DFT results

* Al1 Cu1 Pt1, film, in (110) orientation,, about 8 Å thick, with Co for the outermost Cu: HISS calculated band gap Eg 0.00 eV
* Cd2 Hg1 S3 (P63mc), neutral H interstitial (H_i), 36-atom cell: hybrid DFT (HSE06) calculated HOMO-LUMO energy gap ΔEHL 0.000 eV
* TiCoAl5 (P4/mmm): DFT (PBEsol) reflectivity at 589 nm 47.23 %, n at 589 nm 3.302, optical extinction coefficient at a wavelength of 589 nm 2.553, n at 193 nm 0.943, optical extinction coefficient at a wavelength of 193 nm 2.772
* Cl4 Hf1 I2 Tl2 (C2/m): vdW-DF-C09 volume per atom 30.3 Å^3/atom
* Be1 La3 Lu1 S7 (P63), P-for-S substitution (P_S) (site 1 of 3), 1 in 14: PBEsol+SOC (remark: doubtful) total spin moment per cell 0.989 μB
* MnSb2S4 (P-1): rVV10 (remark: not the ground state) largest single-site spin moment (m_max) 4.289 μB
* Cs1 Ga12 H12 K11 (C2/m), close pair: r2SCAN+D4 (remark: doubtful: it includes the strain energy of another functional's geometry) E_int of the pair (< 0 for attraction) -0.012 eV
* Bi1 O4 Pd2 (P-1), In-for-Bi substitution (In_Bi), 1 in 4: DFT (LDA) (remark: doubtful: it includes the strain energy of another functional's geometry) substitution energy -0.02 eV
* L21 FeCo2Ge: hybrid DFT (HSE06) average DOS within approximately ±0.4 eV of the Fermi level 0.117 states/eV per atom, spin polarization near the Fermi level 95.57 %, largest single-site spin moment (m_max) 3.295 μB
* MnS2 (P-3m1), sheet, 3 layers: r2SCAN+rVV10 ionisation energy 6.02 eV
* Ag8 La1 Zn4 (C2/m), neutral C interstitial (C_i), 26-atom cell: hybrid DFT (HSE06) average DOS within approximately ±0.4 eV of the Fermi level 0.300 states/eV per atom
* In3GaAl3N7 (R3m), neutral In interstitial, 42-atom cell: DFT (PBEsol) (remark: doubtful) total spin moment per cell 0.223 μB, largest single-site spin moment (m_max) 0.017 μB
* Al16 Nb1 Ni2 Ta4 Ti1 (Fmm2): DFT (r2SCAN) E_f -0.27 eV per atom
* Br2 Ta1 Te2(110) (C2/m), 11.1 Å film: HISS (remark: doubtful: it includes the strain energy of another functional's geometry) specific surface energy -0.05 J m-2
* Cd5STe4 (I-4m2), neutral Te vacancy (site 2 of 2), 30-atom cell, from the pure elements: DFT (LDA) (remark: doubtful: it includes the strain energy of another functional's geometry) formation energy 3.07 eV
* double perovskite MgLa2GeO6, Re-for-Ge substitution (Re_Ge), 1 in 4: DFT (PBEsol) (remark: doubtful: two programs disagree under PBEsol) largest single-site spin moment (m_max) 1.481 μB
* orthorhombic NiGe (Pnma): DFT (PBEsol) volume per atom 13.1 Å^3/atom; vs experiment: volume = 13.40 Å³/atom (diffraction)
* Al1 Au1 Ga1 Mn1 Rh2 Ti2 (I212121): PET-OMat-S (machine-learned potential) E_f -0.65 eV per atom
* Cl1 F3 Sn2 (P213), neutral Cl vacancy (V_Cl), 24-atom cell, from the pure elements: hybrid DFT (HSE06) formation energy 3.57 eV
* In1 Sb1 (P3m1), S-for-Sb substitution (S_Sb), 1 in 18: r2SCAN+SOC (remark: doubtful: it includes the strain energy of another functional's geometry) substitution energy -0.17 eV
* PdZrAs2 (P4/nmm): DFT (PBEsol) volume per atom 17.1 Å^3/atom
* ScTiIrNi (F-43m), (110) surface, 6.6 Å film: r2SCAN+rVV10 electron work function 4.06 eV
* Cu2 Ni5 Ti1 (I4/mmm): DFT (PBEsol) average DOS within approximately ±0.4 eV of the Fermi level 0.869 states/eV per atom
* Ca2 Ir1 Pt3 Si4 (C222): DFT (PBEsol) average DOS within approximately ±0.4 eV of the Fermi level 0.351 states/eV per atom